Relaxed structures from a DFT study of interstitial Fe in LiNbO3 (R3c)

They can include metastable forms and reference structures, such as a clean host or a free molecule. Learned potentials proposed many of the starting structures, and made any amorphous part.

A periodic cell (FeLi16Nb16O48, charge +2), relaxed in r2SCAN with forces of up to 0.15 eV/Å left:
81
Lattice="-5.1376 -8.8986 0 -10.2753 0 0 -5.1376 -2.9662 -9.2559" pbc="T T T"
Li -7.732 -7.41 -9.251
Li -10.264 -2.99 -9.253
Li -12.83 -7.391 -9.25
Nb -17.917 -10.358 -8.591
Nb -12.889 -10.342 -8.59
Nb -15.422 -5.991 -8.587
Nb -10.273 -5.932 -8.465
O -14.537 -10.574 -7.681
O -9.397 -10.504 -7.722
O -12.172 -8.877 -7.65
O -17.293 -8.823 -7.677
O -14.409 -7.309 -7.676
O -6.782 -6.109 -7.659
O -14.668 -4.412 -7.716
O -6.761 -2.892 -7.717
O -11.876 -2.82 -7.652
O -9.271 -7.295 -7.626
O -11.96 -6.13 -7.629
O -9.602 -4.383 -7.622
Li -10.27 -8.845 -6.953
Li -12.796 -4.479 -6.956
Li -7.752 -4.477 -6.954
Li -15.411 -8.902 -6.909
Nb -5.136 -2.96 -6.57
Nb -12.876 -7.419 -6.221
Nb -7.691 -7.439 -6.223
Nb -10.264 -2.939 -6.221
O -16.096 -10.308 -5.351
O -13.856 -8.785 -5.35
O -11.175 -7.647 -5.355
O -8.344 -5.852 -5.365
O -11.313 -4.302 -5.36
O -10.973 -10.42 -5.298
O -8.699 -8.784 -5.341
O -16.299 -7.605 -5.342
O -13.536 -5.881 -5.333
O -6.045 -4.296 -5.297
O -13.814 -3.095 -5.297
O -8.602 -3.138 -5.332
Li -10.275 -5.928 -4.681
Li -17.95 -10.358 -4.645
Li -12.882 -10.363 -4.643
Li -15.41 -5.975 -4.64
Fe -5.142 -2.971 -4.157
Nb -15.413 -8.898 -3.907
Nb -10.305 -8.891 -3.943
Nb -7.692 -4.48 -3.948
Nb -12.825 -4.426 -3.946
O -6.836 -9.112 -3.057
O -14.747 -7.328 -3.052
O -4.344 -4.476 -3.086
O -6.843 -2.905 -3.084
O -4.236 -1.524 -3.088
O -9.253 -1.365 -3.051
O -11.949 -9.063 -3.03
O -9.6 -7.384 -3.037
O -11.87 -5.793 -3.037
O -6.738 -5.819 -3.023
O -9.364 -4.634 -3.049
O -12.147 -2.926 -3.024
Li -12.872 -7.408 -2.333
Li -7.7 -7.45 -2.329
Li -10.251 -2.949 -2.331
Li -5.151 -2.965 -1.859
Nb -10.275 -5.927 -1.648
Nb -5.154 -5.919 -1.606
Nb -7.692 -1.474 -1.606
Nb -2.575 -1.503 -1.606
O -8.409 -8.848 -0.776
O -13.738 -6.094 -0.768
O -8.691 -2.86 -0.778
O -13.513 -8.843 -0.735
O -11.271 -7.288 -0.736
O -6.139 -7.282 -0.736
O -8.612 -6.117 -0.725
O -10.953 -4.398 -0.732
O -5.813 -4.391 -0.675
O -3.576 -2.838 -0.678
O -11.183 -1.677 -0.731
O -6.04 -1.676 -0.672
Li -15.415 -8.897 -0.226

A periodic cell (FeLi16Nb16O48, charge +2, atomic moments summing to 2 μB), relaxed in r2SCAN with forces of up to 0.38 eV/Å left:
81
Lattice="-5.1376 -8.8986 0 -10.2753 0 0 -5.1376 -2.9662 -9.2559" pbc="T T T"
Li -7.719 -7.418 -9.254
Li -12.818 -7.409 -9.246
Nb -17.893 -10.371 -8.589
Nb -12.876 -10.353 -8.588
Nb -15.411 -5.99 -8.583
Nb -10.267 -5.947 -8.456
O -14.528 -10.585 -7.679
O -9.371 -10.513 -7.736
O -12.173 -8.875 -7.655
O -17.269 -8.836 -7.663
O -14.406 -7.312 -7.671
O -6.776 -6.117 -7.657
O -14.676 -4.415 -7.712
O -6.765 -2.906 -7.715
O -9.265 -7.308 -7.612
O -11.959 -6.133 -7.634
O -9.594 -4.394 -7.621
O -11.871 -2.842 -7.643
Li -10.281 -8.876 -6.952
Li -7.743 -4.487 -6.971
Li -15.385 -8.913 -6.909
Li -12.81 -4.478 -6.932
Nb -5.137 -2.931 -6.577
Nb -7.664 -7.462 -6.228
Nb -12.87 -7.419 -6.224
Nb -10.261 -2.949 -6.22
O -16.091 -10.314 -5.355
O -10.959 -10.293 -5.428
O -8.328 -5.855 -5.361
O -11.306 -4.312 -5.352
O -13.845 -8.789 -5.349
O -8.668 -8.786 -5.326
O -16.284 -7.6 -5.331
O -11.169 -7.592 -5.344
O -13.534 -5.882 -5.336
O -6.046 -4.255 -5.268
O -13.837 -3.117 -5.283
O -8.602 -3.144 -5.323
Li -12.872 -10.366 -4.675
Li -10.268 -5.93 -4.682
Li -15.393 -5.956 -4.63
Li -12.804 -1.486 -4.639
Fe -5.164 -2.92 -4.141
Nb -10.31 -8.874 -3.969
Nb -7.72 -4.522 -3.95
Nb -15.402 -8.916 -3.903
Nb -12.799 -4.47 -3.919
O -6.825 -9.125 -3.054
O -6.824 -2.927 -3.102
O -4.239 -1.51 -3.073
O -11.945 -9.093 -3.049
O -14.734 -7.366 -3.027
O -9.586 -7.39 -3.036
O -11.849 -5.838 -3.026
O -6.722 -5.819 -3.013
O -9.378 -4.636 -3.038
O -4.266 -4.571 -3.03
O -12.15 -2.938 -3.024
O -9.246 -1.385 -3.047
Li -7.69 -7.464 -2.327
Li -12.855 -7.434 -2.326
Li -10.256 -2.96 -2.323
Li -5.112 -3.003 -1.847
Nb -10.261 -5.946 -1.633
Nb -5.129 -5.941 -1.591
Nb -7.682 -1.493 -1.604
Nb -2.571 -1.511 -1.607
O -8.398 -8.855 -0.772
O -8.678 -2.877 -0.775
O -13.492 -8.863 -0.734
O -11.246 -7.32 -0.725
O -6.127 -7.305 -0.726
O -13.714 -6.119 -0.746
O -8.591 -6.121 -0.727
O -10.947 -4.421 -0.721
O -5.793 -4.412 -0.665
O -3.564 -2.845 -0.67
O -11.173 -1.697 -0.74
O -6.027 -1.698 -0.679
Li -15.401 -8.92 -0.25
Li -5.108 -0.047 0

A periodic cell (FeLi16Nb16O48, charge +4, atomic moments summing to 2 μB), relaxed in r2SCAN with forces of up to 0.46 eV/Å left:
81
Lattice="-5.1376 -8.8986 0 -10.2753 0 0 -5.1376 -2.9662 -9.2559" pbc="T T T"
Nb -17.89 -10.347 -8.609
Nb -12.913 -10.322 -8.604
Nb -15.431 -6.029 -8.607
Nb -10.273 -5.93 -8.454
O -14.547 -10.575 -7.671
O -9.407 -10.467 -7.714
O -17.289 -8.813 -7.672
O -14.404 -7.314 -7.667
O -14.639 -4.417 -7.715
O -6.779 -2.912 -7.709
O -12.172 -8.905 -7.631
O -9.249 -7.275 -7.61
O -11.954 -6.158 -7.614
O -6.756 -6.089 -7.635
O -9.627 -4.371 -7.609
O -11.905 -2.804 -7.629
Li -10.277 -8.803 -6.985
Li -12.76 -4.496 -6.987
Li -7.785 -4.496 -6.98
Li -15.413 -8.902 -6.891
Nb -5.129 -2.963 -6.74
Nb -7.669 -7.466 -6.229
Nb -12.907 -7.427 -6.224
Nb -10.255 -2.907 -6.224
O -11.169 -7.683 -5.355
O -8.312 -5.828 -5.361
O -11.346 -4.291 -5.361
O -16.108 -10.3 -5.345
O -13.858 -8.799 -5.345
O -8.689 -8.77 -5.317
O -16.288 -7.602 -5.338
O -13.531 -5.898 -5.308
O -13.908 -3.103 -5.253
O -8.618 -3.137 -5.311
O -10.915 -10.501 -5.244
O -6.002 -4.201 -5.245
Li -10.279 -5.932 -4.76
Li -17.957 -10.356 -4.639
Li -12.878 -10.373 -4.636
Li -15.407 -5.968 -4.636
Fe -5.144 -2.97 -4.127
Nb -12.747 -4.459 -3.951
Nb -15.413 -8.899 -3.901
Nb -10.311 -8.81 -3.946
Nb -7.769 -4.529 -3.947
O -6.838 -9.13 -3.052
O -4.346 -4.392 -3.127
O -6.774 -2.945 -3.123
O -4.304 -1.564 -3.125
O -11.937 -9.076 -3.026
O -9.57 -7.357 -3.016
O -14.763 -7.318 -3.047
O -11.865 -5.832 -3.016
O -6.736 -5.801 -3.017
O -9.405 -4.611 -3.025
O -12.164 -2.933 -3.017
O -9.237 -1.358 -3.043
Li -7.681 -7.471 -2.34
Li -12.903 -7.413 -2.342
Li -10.247 -2.92 -2.335
Li -5.143 -2.967 -1.834
Nb -10.277 -5.933 -1.625
Nb -5.174 -5.929 -1.593
Nb -7.689 -1.458 -1.593
Nb -2.558 -1.513 -1.593
O -8.405 -8.847 -0.783
O -13.739 -6.101 -0.78
O -8.689 -2.858 -0.785
O -13.508 -8.84 -0.72
O -11.25 -7.304 -0.713
O -6.143 -7.283 -0.721
O -8.609 -6.095 -0.706
O -10.973 -4.406 -0.713
O -5.799 -4.396 -0.664
O -3.575 -2.828 -0.669
O -11.177 -1.68 -0.721
O -6.045 -1.683 -0.664
Li -15.414 -8.901 -0.407
Li -7.674 -4.399 -0.002
Li -2.631 -4.445 -0.008
Li -5.11 -0.054 -0.006

A periodic cell (FeLi16Nb16O48, charge +4, atomic moments summing to 3.9 μB), relaxed in r2SCAN with forces of up to 0.56 eV/Å left:
81
Lattice="-5.1376 -8.8986 0 -10.2753 0 0 -5.1376 -2.9662 -9.2559" pbc="T T T"
Li -12.828 -7.384 -9.254
Nb -17.898 -10.351 -8.622
Nb -12.893 -10.351 -8.584
Nb -15.467 -6.063 -8.62
Nb -10.292 -5.925 -8.424
O -14.643 -4.446 -7.754
O -14.549 -10.574 -7.667
O -9.413 -10.446 -7.716
O -17.308 -8.811 -7.677
O -14.429 -7.331 -7.658
O -6.763 -2.9 -7.682
O -12.187 -8.899 -7.634
O -9.272 -7.28 -7.594
O -11.973 -6.147 -7.592
O -6.78 -6.085 -7.63
O -9.619 -4.372 -7.6
O -11.898 -2.798 -7.638
Li -10.297 -8.813 -6.997
Li -12.774 -4.467 -6.979
Li -7.764 -4.481 -6.955
Li -15.438 -8.911 -6.897
Nb -5.041 -2.993 -6.754
Nb -7.687 -7.466 -6.224
Nb -12.945 -7.434 -6.231
Nb -10.248 -2.893 -6.235
O -11.187 -7.688 -5.36
O -8.317 -5.829 -5.354
O -11.304 -4.315 -5.361
O -13.811 -3.161 -5.395
O -16.116 -10.304 -5.342
O -13.865 -8.811 -5.332
O -8.697 -8.779 -5.305
O -16.299 -7.603 -5.344
O -13.558 -5.92 -5.287
O -8.62 -3.129 -5.302
O -10.886 -10.521 -5.221
O -5.999 -4.163 -5.23
Li -10.271 -5.94 -4.771
Li -17.969 -10.381 -4.684
Li -5.168 -5.956 -4.642
Li -7.748 -1.482 -4.617
Fe -5.158 -2.955 -4.058
Nb -10.341 -8.791 -3.967
Nb -12.723 -4.453 -4
Nb -15.44 -8.892 -3.896
Nb -7.797 -4.51 -3.926
O -4.357 -4.349 -3.119
O -4.32 -1.58 -3.107
O -11.94 -9.092 -3.023
O -6.859 -9.125 -3.04
O -9.58 -7.355 -3.022
O -14.783 -7.312 -3.042
O -11.88 -5.824 -3.027
O -6.738 -5.785 -3.021
O -9.434 -4.614 -3.02
O -12.194 -2.926 -3.035
O -6.912 -2.937 -3.033
O -9.282 -1.337 -3.009
Li -12.916 -7.415 -2.351
Li -7.695 -7.461 -2.337
Li -10.277 -2.923 -2.34
Li -5.191 -2.967 -1.759
Nb -10.277 -5.947 -1.627
Nb -5.188 -5.928 -1.587
Nb -7.72 -1.488 -1.577
Nb -2.579 -1.519 -1.587
O -8.415 -8.853 -0.772
O -13.749 -6.095 -0.787
O -8.722 -2.875 -0.767
O -13.523 -8.832 -0.72
O -11.261 -7.313 -0.722
O -6.155 -7.286 -0.722
O -8.627 -6.109 -0.701
O -11.006 -4.418 -0.715
O -3.601 -2.828 -0.66
O -11.198 -1.697 -0.722
O -5.811 -4.403 -0.646
O -6.074 -1.686 -0.637
Li -15.429 -8.915 -0.478
Li -2.659 -4.453 -0.01
Li -5.126 -0.052 -0.007

A periodic cell (FeLi16Nb16O48, atomic moments summing to 3.9 μB), relaxed in r2SCAN with forces of up to 0.27 eV/Å left:
81
Lattice="-5.1376 -8.8986 0 -10.2753 0 0 -5.1376 -2.9662 -9.2559" pbc="T T T"
Nb -17.919 -10.411 -8.63
Nb -12.875 -10.327 -8.579
Nb -15.42 -6.04 -8.645
Nb -10.273 -5.929 -8.449
O -14.532 -10.562 -7.671
O -9.397 -10.521 -7.731
O -12.16 -8.846 -7.658
O -14.408 -7.333 -7.677
O -6.804 -6.127 -7.653
O -14.709 -4.457 -7.694
O -11.849 -2.857 -7.66
O -6.774 -2.882 -7.74
O -17.33 -8.861 -7.627
O -9.309 -7.311 -7.612
O -11.971 -6.098 -7.631
O -9.569 -4.392 -7.612
Li -10.279 -8.904 -6.953
Li -7.698 -4.481 -6.957
Li -15.416 -8.912 -6.924
Li -12.843 -4.458 -6.945
Nb -5.124 -2.989 -6.58
Nb -7.653 -7.444 -6.28
Nb -12.878 -7.404 -6.219
Nb -10.275 -2.945 -6.225
O -11.037 -10.307 -5.424
O -6.141 -4.293 -5.353
O -16.098 -10.311 -5.346
O -13.85 -8.781 -5.347
O -8.7 -8.765 -5.298
O -16.288 -7.6 -5.331
O -11.195 -7.567 -5.347
O -13.559 -5.871 -5.337
O -8.399 -5.881 -5.342
O -11.279 -4.32 -5.345
O -13.761 -3.125 -5.35
O -8.617 -3.117 -5.326
Li -17.938 -10.35 -4.652
Li -12.892 -10.363 -4.658
Li -10.278 -5.954 -4.663
Li -5.152 -5.925 -4.667
Fe -5.172 -2.789 -4.132
Nb -10.302 -8.939 -4.024
Nb -7.717 -4.535 -4.008
Nb -15.407 -8.888 -3.9
Nb -12.824 -4.417 -3.94
O -4.307 -4.52 -3.055
O -11.961 -9.082 -3.033
O -6.809 -9.088 -3.027
O -9.632 -7.375 -3.004
O -14.72 -7.343 -3.032
O -11.892 -5.797 -3.036
O -6.717 -5.826 -3.031
O -9.387 -4.607 -3.035
O -12.153 -2.91 -3.024
O -6.916 -2.936 -3.024
O -9.273 -1.37 -3.045
O -4.147 -1.444 -2.994
Li -12.832 -7.426 -2.333
Li -7.728 -7.441 -2.344
Li -10.257 -2.967 -2.321
Li -5.117 -2.992 -1.838
Nb -10.23 -5.956 -1.713
Nb -5.146 -5.922 -1.608
Nb -7.66 -1.495 -1.647
Nb -2.58 -1.482 -1.581
O -13.741 -6.097 -0.752
O -13.511 -8.858 -0.732
O -8.41 -8.834 -0.745
O -11.266 -7.257 -0.697
O -6.126 -7.288 -0.732
O -8.579 -6.108 -0.729
O -10.974 -4.402 -0.736
O -5.803 -4.394 -0.666
O -8.688 -2.843 -0.742
O -3.555 -2.844 -0.652
O -11.165 -1.668 -0.736
O -6.018 -1.681 -0.673
Li -15.398 -8.91 -0.2
Li -10.266 -8.897 -0.013
Li -12.84 -4.469 -0.015
Li -7.693 -4.425 0

A periodic cell (FeLi16Nb16O48, charge -2), relaxed in r2SCAN with forces of up to 0.23 eV/Å left:
81
Lattice="-5.1376 -8.8986 0 -10.2753 0 0 -5.1376 -2.9662 -9.2559" pbc="T T T"
Li -15.447 -11.805 -9.24
Li -10.296 -11.79 -9.132
Nb -12.798 -10.436 -8.562
Nb -15.447 -5.925 -8.624
Nb -18.046 -10.347 -8.547
Nb -10.28 -5.922 -8.538
O -14.511 -10.548 -7.669
O -12.169 -8.821 -7.668
O -9.309 -7.32 -7.654
O -11.956 -6.099 -7.66
O -9.561 -4.406 -7.654
O -11.793 -2.852 -7.717
O -9.366 -10.623 -7.56
O -17.315 -8.853 -7.62
O -14.497 -7.253 -7.573
O -6.809 -6.139 -7.643
O -6.69 -2.825 -7.573
O -14.765 -4.478 -7.545
Li -12.81 -4.427 -6.99
Li -7.702 -4.431 -6.967
Li -10.286 -8.983 -6.936
Li -15.438 -8.928 -6.928
Nb -12.798 -7.463 -6.265
Nb -10.321 -2.928 -6.274
Nb -7.78 -7.422 -6.215
Nb -5.064 -3.052 -6.045
Li -15.328 -6.126 -5.921
O -6.236 -4.583 -5.516
O -13.464 -3.017 -5.5
O -16.347 -7.608 -5.366
O -13.45 -5.865 -5.429
O -11.2 -4.321 -5.353
O -8.593 -3.109 -5.371
O -10.976 -10.386 -5.266
O -16.058 -10.294 -5.34
O -8.719 -8.808 -5.318
O -13.839 -8.741 -5.302
O -11.152 -7.624 -5.331
O -8.48 -5.909 -5.327
Li -12.882 -10.363 -4.583
Li -17.896 -10.326 -4.623
Li -10.344 -5.896 -4.548
Nb -12.932 -4.36 -4.047
Nb -7.726 -4.365 -4.01
Nb -10.303 -8.901 -3.883
Nb -15.421 -8.815 -3.883
Fe -5.343 -4.809 -3.873
O -6.76 -5.892 -3.065
O -11.84 -5.748 -3.084
O -12.171 -2.818 -3.062
O -11.981 -9.029 -2.996
O -6.848 -9.028 -3.039
O -14.681 -7.367 -2.951
O -9.598 -7.377 -3.012
O -9.362 -4.627 -2.976
O -7.162 -2.776 -3.012
O -4.199 -1.364 -2.97
O -9.364 -1.315 -2.974
O -4.011 -4.531 -2.647
Li -10.306 -2.981 -2.45
Li -12.831 -7.301 -2.264
Li -7.736 -7.405 -2.23
Li -5.257 -2.853 -2.195
Nb -5.217 -5.864 -1.671
Nb -10.319 -5.902 -1.644
Nb -7.744 -1.466 -1.58
Nb -2.567 -1.501 -1.63
O -11.31 -7.28 -0.752
O -8.403 -8.855 -0.707
O -6.188 -7.309 -0.67
O -8.662 -6.111 -0.701
O -11.019 -4.368 -0.72
O -5.873 -4.343 -0.682
O -8.696 -2.861 -0.671
O -3.538 -2.817 -0.664
O -11.174 -1.614 -0.685
O -6.043 -1.642 -0.7
O -13.601 -8.871 -0.65
O -13.784 -6.176 -0.606
Li -7.715 -4.493 -0.008
Li -2.626 -4.495 -0.019

A periodic cell (FeLi16Nb16O48, charge -2, atomic moments summing to 3.9 μB), relaxed in r2SCAN with forces of up to 0.24 eV/Å left:
81
Lattice="-5.1376 -8.8986 0 -10.2753 0 0 -5.1376 -2.9662 -9.2559" pbc="T T T"
Nb -17.909 -10.404 -8.632
Nb -12.867 -10.364 -8.63
Nb -15.417 -6.041 -8.647
Nb -10.26 -5.967 -8.488
O -14.543 -10.544 -7.658
O -9.393 -10.496 -7.726
O -14.428 -7.335 -7.662
O -6.815 -6.141 -7.655
O -14.715 -4.461 -7.68
O -11.85 -2.86 -7.666
O -6.767 -2.885 -7.744
O -17.315 -8.872 -7.61
O -12.203 -8.845 -7.639
O -9.312 -7.339 -7.604
O -11.971 -6.074 -7.613
O -9.59 -4.422 -7.567
Li -10.319 -8.922 -6.971
Li -7.683 -4.491 -6.968
Li -15.409 -8.918 -6.928
Li -12.839 -4.447 -6.944
Nb -5.106 -2.968 -6.559
Nb -12.836 -7.405 -6.259
Nb -7.669 -7.441 -6.271
Nb -10.232 -2.946 -6.269
O -11.133 -10.313 -5.451
O -11.182 -7.573 -5.354
O -6.119 -4.317 -5.357
O -13.683 -3.089 -5.392
O -16.095 -10.306 -5.325
O -8.704 -8.79 -5.293
O -13.851 -8.729 -5.291
O -16.309 -7.59 -5.317
O -13.571 -5.86 -5.333
O -8.398 -5.881 -5.334
O -11.257 -4.279 -5.303
O -8.589 -3.11 -5.328
Li -17.922 -10.366 -4.664
Li -15.415 -5.949 -4.674
Li -10.271 -5.939 -4.665
Li -12.907 -10.343 -4.643
Fe -5.154 -2.798 -4.156
Nb -10.314 -9.007 -4.047
Nb -7.673 -4.504 -4.014
Nb -12.841 -4.426 -4.007
Nb -15.404 -8.93 -3.936
O -11.884 -5.8 -3.052
O -11.978 -9.08 -3.026
O -6.824 -9.067 -2.998
O -14.749 -7.359 -2.988
O -9.637 -7.414 -2.989
O -6.724 -5.822 -3.027
O -9.368 -4.615 -3.036
O -4.338 -4.51 -3.038
O -12.178 -2.929 -2.986
O -6.947 -2.886 -3.023
O -4.152 -1.484 -2.974
O -9.292 -1.385 -3.018
Li -12.841 -7.429 -2.355
Li -7.727 -7.439 -2.349
Li -10.272 -3 -2.329
Nb -10.235 -5.968 -1.766
Li -5.099 -2.989 -1.848
Nb -5.103 -5.91 -1.652
Nb -7.66 -1.488 -1.637
Nb -2.548 -1.483 -1.628
O -13.53 -8.844 -0.725
O -8.424 -8.84 -0.724
O -11.275 -7.259 -0.697
O -6.134 -7.233 -0.699
O -13.721 -6.071 -0.74
O -8.599 -6.107 -0.736
O -10.965 -4.401 -0.742
O -5.819 -4.381 -0.658
O -8.672 -2.847 -0.717
O -11.152 -1.667 -0.728
O -6.018 -1.661 -0.667
O -3.558 -2.812 -0.607
Li -15.41 -8.879 -0.193
Li -10.265 -8.89 -0.029
Li -7.691 -4.459 -0.017
Li -12.811 -4.445 -0.019

A periodic cell (FeLi16Nb16O48, charge -1, atomic moments summing to 1.1 μB), relaxed in r2SCAN with forces of up to 0.34 eV/Å left:
81
Lattice="-5.1376 -8.8986 0 -10.2753 0 0 -5.1376 -2.9662 -9.2559" pbc="T T T"
Nb -17.913 -10.403 -8.628
Nb -12.882 -10.321 -8.581
Nb -15.419 -6.044 -8.647
Nb -10.272 -5.926 -8.452
O -6.767 -2.871 -7.758
O -14.533 -10.564 -7.665
O -9.387 -10.498 -7.729
O -12.166 -8.83 -7.667
O -14.411 -7.336 -7.669
O -14.712 -4.458 -7.692
O -11.836 -2.86 -7.67
O -17.318 -8.863 -7.629
O -9.314 -7.315 -7.612
O -11.968 -6.091 -7.627
O -6.809 -6.133 -7.65
O -9.557 -4.396 -7.614
Li -10.295 -8.904 -6.957
Li -7.674 -4.471 -6.952
Li -15.414 -8.915 -6.922
Li -12.849 -4.444 -6.94
Nb -5.113 -2.974 -6.569
Nb -7.671 -7.436 -6.268
Nb -12.874 -7.4 -6.213
Nb -10.282 -2.959 -6.219
O -11.122 -10.324 -5.447
O -11.203 -7.578 -5.353
O -11.255 -4.338 -5.351
O -6.135 -4.307 -5.354
O -13.664 -3.083 -5.392
O -16.089 -10.311 -5.34
O -13.855 -8.777 -5.34
O -8.711 -8.778 -5.313
O -16.301 -7.602 -5.323
O -13.57 -5.861 -5.341
O -8.398 -5.885 -5.332
O -8.615 -3.123 -5.326
Li -17.928 -10.34 -4.65
Li -5.154 -5.933 -4.655
Li -12.914 -10.367 -4.644
Li -10.275 -5.97 -4.647
Fe -5.112 -2.778 -4.17
Nb -10.32 -9.011 -4.047
Nb -7.673 -4.502 -4.007
Nb -12.858 -4.379 -3.959
Nb -15.412 -8.888 -3.893
O -11.979 -9.074 -3.02
O -6.816 -9.081 -3.022
O -9.638 -7.397 -3.003
O -14.715 -7.342 -3.03
O -11.882 -5.776 -3.046
O -6.709 -5.828 -3.028
O -9.358 -4.615 -3.031
O -4.326 -4.528 -3.047
O -12.133 -2.908 -3.023
O -6.946 -2.893 -3.029
O -4.132 -1.479 -2.97
O -9.292 -1.367 -3.031
Li -12.826 -7.406 -2.339
Li -7.744 -7.437 -2.339
Li -10.25 -2.985 -2.312
Li -5.128 -2.999 -1.857
Nb -10.24 -5.973 -1.77
Nb -5.148 -5.923 -1.603
Nb -7.658 -1.477 -1.639
Nb -2.585 -1.487 -1.577
O -13.531 -8.848 -0.72
O -8.416 -8.847 -0.736
O -11.283 -7.264 -0.709
O -6.124 -7.292 -0.733
O -13.739 -6.084 -0.749
O -8.589 -6.128 -0.735
O -10.952 -4.402 -0.739
O -5.816 -4.393 -0.667
O -8.678 -2.835 -0.728
O -11.165 -1.672 -0.732
O -6.009 -1.675 -0.669
O -3.552 -2.863 -0.646
Li -15.411 -8.916 -0.164
Li -10.273 -8.882 -0.008
Li -12.815 -4.471 -0.017
Li -7.71 -4.442 -0.003

A periodic cell (FeLi16Nb16O48, charge -1, atomic moments summing to 4.8 μB), relaxed in r2SCAN with forces of up to 0.27 eV/Å left:
81
Lattice="-5.1376 -8.8986 0 -10.2753 0 0 -5.1376 -2.9662 -9.2559" pbc="T T T"
Nb -17.92 -10.405 -8.629
Nb -12.862 -10.359 -8.63
Nb -15.419 -6.038 -8.645
Nb -10.262 -5.968 -8.481
O -14.538 -10.54 -7.658
O -9.398 -10.528 -7.737
O -14.418 -7.333 -7.675
O -6.807 -6.129 -7.653
O -14.695 -4.469 -7.678
O -11.856 -2.854 -7.665
O -6.767 -2.893 -7.736
O -17.32 -8.868 -7.619
O -12.188 -8.86 -7.624
O -9.301 -7.339 -7.612
O -11.975 -6.083 -7.62
O -9.603 -4.422 -7.564
Li -10.296 -8.927 -6.966
Li -7.711 -4.492 -6.971
Li -15.408 -8.906 -6.919
Li -12.822 -4.451 -6.937
Nb -5.123 -3.004 -6.575
Nb -12.844 -7.403 -6.26
Nb -7.658 -7.446 -6.276
Nb -10.227 -2.927 -6.282
O -11.029 -10.309 -5.426
O -6.14 -4.307 -5.354
O -13.765 -3.107 -5.352
O -16.107 -10.305 -5.323
O -8.693 -8.772 -5.289
O -13.849 -8.738 -5.309
O -16.297 -7.591 -5.331
O -11.179 -7.564 -5.344
O -13.562 -5.87 -5.328
O -8.408 -5.883 -5.342
O -11.286 -4.263 -5.307
O -8.593 -3.11 -5.329
Li -12.897 -10.335 -4.676
Li -15.422 -5.936 -4.658
Li -10.28 -5.934 -4.68
Li -17.938 -10.369 -4.642
Fe -5.188 -2.796 -4.128
Nb -10.301 -8.938 -4.021
Nb -12.802 -4.452 -3.994
Nb -7.721 -4.529 -4.012
Nb -15.406 -8.931 -3.939
O -11.964 -9.082 -3.033
O -6.817 -9.069 -3.001
O -14.75 -7.359 -2.999
O -9.624 -7.383 -2.995
O -11.887 -5.817 -3.035
O -6.728 -5.821 -3.039
O -9.393 -4.609 -3.039
O -4.324 -4.5 -3.048
O -12.191 -2.929 -2.981
O -6.918 -2.942 -3.012
O -9.268 -1.388 -3.043
O -4.152 -1.44 -2.996
Li -12.864 -7.438 -2.356
Li -7.713 -7.436 -2.345
Li -10.273 -2.973 -2.331
Li -5.096 -3.004 -1.838
Nb -10.238 -5.962 -1.714
Nb -5.107 -5.907 -1.662
Nb -7.661 -1.497 -1.643
Nb -2.547 -1.479 -1.619
O -13.723 -6.089 -0.752
O -13.516 -8.856 -0.735
O -8.419 -8.833 -0.726
O -11.259 -7.266 -0.69
O -6.136 -7.232 -0.706
O -8.591 -6.093 -0.731
O -10.977 -4.404 -0.733
O -5.81 -4.39 -0.657
O -8.683 -2.849 -0.735
O -11.147 -1.664 -0.73
O -6.024 -1.671 -0.675
O -3.561 -2.802 -0.614
Li -15.407 -8.877 -0.224
Li -10.267 -8.904 -0.021
Li -12.841 -4.447 -0.022
Li -7.684 -4.439 -0.009

A periodic cell (FeLi16Nb16O48, charge +1, atomic moments summing to 3 μB), relaxed in r2SCAN with forces of up to 0.36 eV/Å left:
81
Lattice="-5.1376 -8.8986 0 -10.2753 0 0 -5.1376 -2.9662 -9.2559" pbc="T T T"
Li -12.827 -7.398 -9.25
Nb -17.913 -10.362 -8.596
Nb -12.87 -10.344 -8.576
Nb -15.441 -6.006 -8.595
Nb -10.268 -5.931 -8.449
O -14.531 -10.563 -7.674
O -9.372 -10.523 -7.742
O -12.164 -8.853 -7.655
O -17.291 -8.829 -7.668
O -14.417 -7.314 -7.672
O -6.809 -6.128 -7.669
O -14.674 -4.445 -7.727
O -6.755 -2.876 -7.733
O -11.85 -2.828 -7.659
O -9.296 -7.318 -7.62
O -11.965 -6.11 -7.631
O -9.574 -4.388 -7.615
Li -7.702 -4.476 -6.954
Li -15.411 -8.9 -6.914
Li -10.277 -8.906 -6.943
Li -12.815 -4.451 -6.944
Nb -5.111 -2.989 -6.553
Nb -12.868 -7.411 -6.223
Nb -7.706 -7.443 -6.219
Nb -10.265 -2.938 -6.226
O -10.954 -10.338 -5.389
O -8.407 -5.888 -5.357
O -6.135 -4.362 -5.396
O -11.278 -4.316 -5.353
O -13.754 -3.125 -5.368
O -16.096 -10.31 -5.346
O -13.855 -8.779 -5.35
O -8.689 -8.801 -5.337
O -16.309 -7.6 -5.337
O -11.185 -7.594 -5.339
O -13.546 -5.877 -5.339
O -8.599 -3.111 -5.328
Li -17.954 -10.375 -4.651
Li -15.415 -5.962 -4.669
Li -10.279 -5.938 -4.659
Li -12.882 -10.346 -4.649
Fe -5.243 -2.94 -4.122
Nb -10.322 -8.909 -3.958
Nb -7.695 -4.484 -3.989
Nb -12.804 -4.435 -3.951
Nb -15.41 -8.89 -3.9
O -9.385 -4.643 -3.051
O -4.298 -4.504 -3.067
O -11.966 -9.093 -3.041
O -6.819 -9.089 -3.037
O -9.605 -7.383 -3.024
O -14.731 -7.331 -3.044
O -11.878 -5.81 -3.041
O -6.716 -5.802 -3.04
O -12.152 -2.921 -3.031
O -6.948 -2.912 -3.007
O -4.175 -1.453 -3.037
O -9.279 -1.358 -3.028
Li -12.85 -7.419 -2.328
Li -7.704 -7.432 -2.33
Li -10.254 -2.968 -2.334
Li -5.135 -2.949 -1.828
Nb -10.244 -5.936 -1.673
Nb -5.139 -5.914 -1.609
Nb -7.709 -1.488 -1.586
Nb -2.58 -1.484 -1.603
O -8.4 -8.833 -0.753
O -13.732 -6.085 -0.756
O -8.698 -2.875 -0.758
O -13.522 -8.835 -0.738
O -11.269 -7.287 -0.741
O -6.131 -7.271 -0.739
O -8.595 -6.109 -0.726
O -10.96 -4.406 -0.737
O -5.802 -4.383 -0.678
O -3.57 -2.829 -0.664
O -11.176 -1.678 -0.734
O -6.044 -1.67 -0.66
Li -15.414 -8.896 -0.212
Li -2.579 -4.445 -0.007
Li -5.124 -0.005 -0.006
